DFT results

Crystal	Space group	System	Functional	Remark	Result	experiment
half-Heusler TaPtGa	-	-	TPSSh	-	computed smallest direct gap 1.504 eV	-
Cd2HgBeS4	R3m	-	PET-OMat-S (machine-learned potential)	-	softest optical mode frequency at q = 0 (negative if unstable) 27.20 1/cm	-
monoclinic Cu₂CdSiS₄	Pc	-	DFT (r2SCAN)	-	orientationally averaged effective hole mass (harmonic average) 0.731 m_e	-
ilmenite-type CuVO₃	R3̄	-	r2SCAN+rVV10	-	mean atomic volume 9.7 Å^3/atom	-
XA-type Ti₂CoAl	-	-	SevenNet-l3i5 (machine-learned potential)	-	softest optical mode frequency at q = 0 (negative if unstable) 88.59 1/cm	-
tetragonal LaMg₂Ag₄	I4/mmm	in the SrMg₂Ag₄ lattice	DFT (r2SCAN)	doubtful	density of electronic states g(E) within roughly 0.2 eV on either side of the Fermi level 0.544 states/eV per atom	-
cubic SiF₄	I4̄3m	pressurized to 8 GPa	DFT (LDA)	without LO-TO splitting	highest phonon wavenumber at q = 0 (without LO–TO splitting) 978 1/cm	-
B20 RhGe	-	-	DFT (PBEsol)	-	E_form -0.56 eV per atom	RhGe (Pnma): formation enthalpy = -110 kJ/mol (by direct synthesis calorimetry)
tetragonal MoPd₄	I4/m	+1% biaxial strain parallel to (001)	hybrid DFT (HSE06)	-	density of electronic states g(E) within roughly 0.2 eV on either side of the Fermi level 0.622 states/eV per atom; energy difference ΔE with respect to the unstrained lattice 1.725 meV/atom; avg. in-plane stress (+ = tension) 1.883 GPa	-
CdAlGeN3	P21	-	hybrid DFT (HSE06)	-	mean atomic volume 12.1 Å^3/atom	-
monoclinic PNO₂F₆	C2/m	pressurized to 2 GPa	HSE06+BSE	-	lowest direct exciton binding energy 3.159 eV; lowest optically allowed excitonic transition energy 3.858 eV; real part of the complex refractive index at 589 nm with excitonic effects 1.496	-
TiV2C2	R-3m	-	SG4	-	mean atomic volume 10.4 Å^3/atom	-
hexagonal YInCO	P6₃mc	-	DFT (PBEsol)	without LO-TO splitting	highest phonon wavenumber at q = 0 (without LO–TO splitting) 562 1/cm	-
LiZnBiF6	P3	-	SevenNet-0 (machine-learned potential)	-	softest optical mode frequency at q = 0 (negative if unstable) 64.84 1/cm	-
tetragonal AuAlS₂	I4̄2d	-	DFT (PBEsol)	-	computed band-gap energy 0.73 eV	-
tetragonal V₂Ir₃Mg	P4/mmm	in the V₂Ir₃Al lattice	LDA (VWN)	-	density of electronic states g(E) within roughly 0.2 eV on either side of the Fermi level 0.921 states/eV per atom	-